DFT results

[LDA] TaMo₆ [R3̄m] (remark: doubtful: it includes the strain energy of another functional's geometry): formation enthalpy = -0.06 eV atom⁻¹
[HSE06] calcium chromate [Imma]: formation enthalpy = -2.16 eV atom⁻¹ [expt.: CaCrO4 (I41/amd): formation enthalpy -1402 kJ/mol (powder, 298 K, solid/gas equilibrium)]
[PBEsol] Ba2LaFeO6 [Fm-3m] (remark: not the ground state): formation enthalpy = -2.52 eV atom⁻¹
[r2SCAN] YRhPdZn [F4̄3m]: formation enthalpy = -0.70 eV atom⁻¹
[PET-OMat-S (machine-learned potential)] RbZnP [P6₃/mmc]: formation enthalpy = -0.43 eV atom⁻¹
[LDA] TaWS4 [Pmma]: formation enthalpy = -1.13 eV atom⁻¹
[MS0] Hf3TiRu2 [Amm2] (remark: doubtful: it includes the strain energy of another functional's geometry): formation enthalpy = -0.52 eV atom⁻¹
[MACE-MPA-0 (machine-learned potential)] Pd3Cu [P63/mmc]: formation enthalpy = -0.04 eV atom⁻¹
[rev-vdW-DF2] Sb₃SeS₂ [P1]: formation enthalpy = -0.19 eV atom⁻¹
[rev-vdW-DF2] Bi₄Sb₂Se₄S₂Te₃ [P1̄]: formation enthalpy = -0.28 eV atom⁻¹
[PET-OMat-S (machine-learned potential)] TaNb₃Pt₅ [Imm2]: formation enthalpy = -0.52 eV atom⁻¹
[LDA] Cs₂MgBr₄ [I4/mmm]: formation enthalpy = -2.15 eV atom⁻¹